HfSi3C2Ge2 (Pm) | DFT (PBE) | density of states within about 0.2 eV of the Fermi level 0.275 states/eV per atom
Li5InN2Te (P4/mmm) | PET-OMat-S (machine-learned potential) | lowest optical phonon at the zone centre (negative if imaginary) 100.3 cm⁻¹
NiAlF5 (C2/m), +1.6% biaxial strain in the (001) plane, other dimensions held | r2SCAN meta-GGA | net moment 0.00 μB per atom
W₃Se₅S, two-dimensional structure, +1% in-plane biaxial strain | revPBE (remark: doubtful) | electron affinity 3.61 eV
rhombohedral InGaTe₂ (R3m) | SevenNet-l3i5+D3(BJ) (machine-learned potential) | volume 32.5 Å³ per atom
TiScO3 (R3c) | DFT-LDA | density of states within about 0.2 eV of the Fermi level 0.675 states/eV per atom | spin polarisation near the Fermi level -3.70 % | largest spin moment on one atom 0.166 μB
Bi₃AsSe₃Te₃, two-dimensional structure | HSE06 hybrid DFT (remark: doubtful) | ionization potential 5.80 eV
tetragonal Ca₂In₃As₃ (P4mm), uniaxial strain ε = -1% along [110] | DFT (PBEsol) | mean transverse strain 0.314 %
hexagonal WP (tungsten phosphide) (P6̄m2) | DFT (PBE) | density of states within about 0.2 eV of the Fermi level 0.402 states/eV per atom | mean Fermi velocity 6.557 10⁵ m/s
monoclinic InLiP₂O₆ (C2) | r2SCAN meta-GGA | calculated band gap 2.51 eV
PbTi2HfS6 (P4/mmm) | DFT (PBE) | density 5.542 g/cm³ | mean distance to the nearest neighbour 2.541 Å | lattice constant a 4.487 Å | lattice constant c 10.03 Å | mean distance from the Hf site to its 12 nearest neighbours 2.964 Å
tetragonal LuBa₂Cu₃O₆ (P4/mmm), under biaxial strain of -2% in the (110) plane | DFT (PBEsol) | volume 13.8 Å³ per atom [observed: unstrained LuBa2Cu3O6 (P4/mmm): volume = 14.55 Å³/atom (diffraction)]
rhombohedral MgHgSe₂ (R3m), under biaxial strain of +2% in the (101̄0) plane | HSE06@PBE | calculated band gap 1.02 eV
monoclinic ZrPtS₂Se₂ (Pm) | r2SCAN+D3(BJ) (remark: doubtful) | mean electron mass 0.51 electron masses
monoclinic Mo₃FeN₄ (P2/m), uniaxial strain ε = -1.5% along [010] | RPBE | net moment 0.38 μB per atom
tetragonal Sr₂ZrTiO₆ (P4mm), pressure: 6 GPa | PW91+U (remark: doubtful) | hole mass (harmonic mean over directions) 1.253 m_e